## Ga3AlAs2Sb2 (R3m), +1% uniaxial strain along [1-100]
DFT-HSE06 results
calculated min. direct gap: 0.185 eV

## BeSnAs$_{2}$ (I$\bar{4}$2d, #122), in the BeSnP$_{2}$ lattice
DFT-HSE06 results
calculated min. direct gap: 1.270 eV

## In$_{2}$GaAs$_{2}$P (Cm, #8)
HISS results
calculated min. direct gap: 1.241 eV

## AgAuICl (Cm, #8)
DFT-HSE06 results
calculated min. direct gap: 3.218 eV

## Hf$_{2}$SSe$_{3}$ (C2/m, #12)
M06-SX results
calculated min. direct gap: 1.494 eV
measured: Hf2SSe3 (alloy, P-3m1): band gap 1.35 eV (300 K, optical absorption edge)

## MgZnSSe (P6$_{3}$mc, #186)
GLLB-SC results
calculated min. direct gap: 3.395 eV

## SrPbO$_{2}$ (Pmmn, #59), in the SrSnO$_{2}$ lattice
r2SCAN+rVV10 results
calculated min. direct gap: 1.554 eV

## LuMoO4Cl (P-1)
DFT-PBEsol results
calculated min. direct gap: 3.116 eV

## Ga$_{2}$TaBiO$_{8}$ (Cmmm, #65), in the Ga$_{2}$TaSbO$_{8}$ lattice
vdW-DF3-opt1 results
calculated min. direct gap: 0.564 eV

## Pb$_{2}$MgSnTe$_{4}$ (P4mm, #99), in the Pb$_{2}$CdSnTe$_{4}$ lattice
vdW-DF3-opt2 results
remark: doubtful: the gap is so narrow that the bands may be crossed or inverted
calculated min. direct gap: 0.344 eV

## CsYSTe (R3m)
DFT-HSE06 results
calculated min. direct gap: 2.664 eV

## HfTiS$_{4}$ (P$\bar{3}$m1, #164)
DD-RSH-CAM results
calculated min. direct gap: 1.502 eV

## GeSi$_{5}$N$_{8}$ (F$\bar{4}$3m, #216), under 2 GPa pressure
GW (G₀W₀@r2SCAN) results
calculated min. direct gap: 5.193 eV

## Rb2PdAsP (P21/m)
DD-RSH-CAM results
calculated min. direct gap: 2.342 eV

## rutile SnO2 (P42/mnm), +4.5% shear strain between [100] and [001]
DD-r2SCANH results
calculated min. direct gap: 3.675 eV
measured: unstrained SnO2 (rutile, P42/mnm): band gap 3.7 eV (0 K)

## K2InCl5 (C2), on the lattice of K2InBr5
AM05 results
calculated min. direct gap: 3.697 eV

## B$_{2}$NP (Pmc2$_{1}$, #26), under biaxial strain of +3.6% in the (001) plane
r2SCAN0 results
calculated min. direct gap: 2.611 eV

## spinel MgSc2Se4 (Fd-3m)
r2SCAN0 results
calculated min. direct gap: 3.029 eV
measured: band gap 2.3 eV (powder, optical absorption)

## Ta$_2$ScLaO$_8$ (#5), biaxially strained by -3% in the (100) plane, cell otherwise fixed
RS-DDH results
calculated min. direct gap: 5.915 eV

## SnSi$_{2}$ (I$\bar{4}$m2, #119), biaxially strained by +2% in the (001) plane, cell otherwise fixed
evGW0@r2SCAN results
calculated min. direct gap: 0.772 eV

## Sc$_{2}$InAlN$_{4}$ (P4mm, #99), biaxially strained by +2.25% in the (001) plane, cell otherwise fixed
DFT (LDA) results
calculated min. direct gap: 0.411 eV

## GeAsSe (Pnna, #52), biaxially strained by +3% in the (001) plane, cell otherwise fixed
HSE06+D3(BJ) results
calculated min. direct gap: 2.221 eV

## InGaPSb (P3m1, #156)
HISS results
calculated min. direct gap: 0.945 eV

## Na$_{2}$TlInBr$_{4}$ (P2/m, #10)
HISS+SOC results
calculated min. direct gap: 3.554 eV